SnMn3N (No. 63)
functional: HISS
remark: doubtful: it relaxed to a cell whose proportions differ from the given one's by over 8%
computed bandgap: 0.00 eV

Ta3Nb2Ni (Cmmm), on the lattice of Ta3V2Ni
functional: r2SCAN
computed bandgap: 0.00 eV

Al4CuNb5 (No. 123)
functional: HSE06
computed bandgap: 0.00 eV

urea (CH4N2O)
functional: r2SCAN+D3(BJ)
computed bandgap: 5.63 eV
experimental value: optical gap 6.18 eV (optical data)